gallia (Ga₂O₃) [R3m], at the lattice parameters of Al₂O₃ / GGA-PBEsol (remark: without LO-TO splitting) / highest zone-center phonon: 865 cm-1 [lab value: unstrained Ga2O3 (β, C2/m): highest zone-centre phonon = 766.7 cm⁻¹ (298 K, Ag(10), highest Raman-active mode)]
NaAu2 [Fd-3m] / r²SCAN (remark: without LO-TO splitting) / highest zone-center phonon: 207 cm-1
Cr3NbN4 [P4/mmm] / MACE-MPA-0 (machine-learned potential) (remark: without LO-TO splitting) / highest zone-center phonon: 467 cm-1
α-tungstic oxide [P4/nmm], under biaxial strain of -3% in the (110) plane / GGA-PBE (remark: without LO-TO splitting) / highest zone-center phonon: 1098 cm-1
BaSr2Zr3O9 [Cmmm] / rigid-ion Morse (force field) (remark: without LO-TO splitting) / highest zone-center phonon: 912 cm-1
TiWAl₂ [Pmmm] / EAM (force field) (remark: without LO-TO splitting) / highest zone-center phonon: 280 cm-1
ruthenium metal (Ru), under 2 GPa / GGA-PBEsol (remark: without LO-TO splitting) / highest zone-center phonon: 271 cm-1
ordered HgTe₀.₅S₀.₅ [P4̄m2] / GGA-PBEsol (remark: without LO-TO splitting) / highest zone-center phonon: 214 cm-1
InGaS2 [P-6m2] / PBE+D3(BJ) (remark: without LO-TO splitting) / highest zone-center phonon: 333 cm-1
hcp Mg [P63/mmc], +0.75% uniaxial strain along [11-20] / EAM (force field) (remark: without LO-TO splitting) / highest zone-center phonon: 321 cm-1 [lab value: unstrained Mg (hcp, P63/mmc): highest zone-centre phonon = 7.23 THz (290 K, Γ3+ mode, from force-constant fit to measured phonon data)]
rock-salt GeC [Fm-3m], -3% biaxial strain in the (001) plane / DFT-LDA (remark: without LO-TO splitting) / highest zone-center phonon: 359 cm-1
CuAu-ordered Ga₀.₅Al₀.₅N, under biaxial strain of +3% in the (110) plane / GGA-PBEsol (remark: without LO-TO splitting) / highest zone-center phonon: 673 cm-1
bismuth antimonide (BiSb) [R3m], under biaxial strain of +1.5% in the (112̄0) plane / GGA-PBEsol (remark: without LO-TO splitting) / highest zone-center phonon: 122 cm-1
ScZnGaC₂ [P4̄m2] / MACE-MPA-0 (machine-learned potential) (remark: without LO-TO splitting) / highest zone-center phonon: 550 cm-1
NaCl-type sodium bromide / PET-OMat-S+D3(BJ) (machine-learned potential) (remark: without LO-TO splitting) / highest zone-center phonon: 147 cm-1 [lab value: NaBr (Fm-3m): highest zone-centre phonon = 135 cm⁻¹ (film, far-infrared transmission)]
Tl₂LiBiCl₆ [P4/mmm], at the lattice parameters of Cs₂LiBiCl₆ / GGA-PBEsol (remark: without LO-TO splitting) / highest zone-center phonon: 237 cm-1
t-tellurium, under 3 GPa / PET-OMat-S+D3(BJ) (machine-learned potential) (remark: without LO-TO splitting) / highest zone-center phonon: 147 cm-1 [lab value: Te (trigonal, P3121) at ambient pressure: highest zone-centre phonon = 140 cm⁻¹ (300 K, Raman scattering)]
Al₂Cu [P3̄m1] / DFT-LDA (remark: without LO-TO splitting) / highest zone-center phonon: 350 cm-1
ordered Hg₀.₅Zn₀.₅S [P6₃mc], uniaxial strain ∥ [112̄0]: +2.4%, transverse dimensions constant / WC (remark: without LO-TO splitting) / highest zone-center phonon: 329 cm-1
Mg₂GeSiO₆ [R3] / GGA-PBE (remark: without LO-TO splitting) / highest zone-center phonon: 712 cm-1
ordered MgS₀.₅Se₀.₅ [R3̄m], under biaxial strain of +2.4% in the (112̄0) plane / PBEsol+D3(BJ) (remark: without LO-TO splitting) / highest zone-center phonon: 353 cm-1
Fe₃SnSi [R3m] / PET-OMat-S (machine-learned potential) (remark: without LO-TO splitting) / highest zone-center phonon: 315 cm-1
CoAg₂NiAl₄ [I4mm] / SevenNet-l3i5 (machine-learned potential) (remark: without LO-TO splitting) / highest zone-center phonon: 300 cm-1
ordered In₀.₅Ga₀.₅N [P4̄m2], ε_[001] = +3%, uniaxial / GFN1-xTB (tight binding) (remark: without LO-TO splitting) / highest zone-center phonon: 436 cm-1